CsCu3CdF12 (P213) by r2SCAN → calculated energy band gap 1.1 eV
Cu6PS5Br (#161) by HSE06 → calculated energy band gap 2.1 eV [lab value: Cu6PS5Br (F-43m): band gap 2.2 eV (powder, UV-vis-NIR diffuse reflectance)]